Compound & Space group & Case & experiment & Functional & Volume per atom [Å³/atom] \\
\hline
chromium sulfide bromide & Pmmn & uniaxial [001] strain of -0.8% & - & rev-vdW-DF2 & 21.9 \\
Ga$_{3}$AlP$_{3}$As & Cm & - & - & PET-OMAD-S+D3(BJ) (machine-learned potential) & 20.2 \\
tantalum pentoxide & Cmmm & - & Ta2O5 (Pmmm): volume = 12.73 Å³/atom (diffraction) & DFT-r2SCAN & 13.9 \\
AlB$_{3}$N$_{4}$ & Imm2 & pressurized to 0.5 GPa & - & PBE+D3(BJ) & 9.7 \\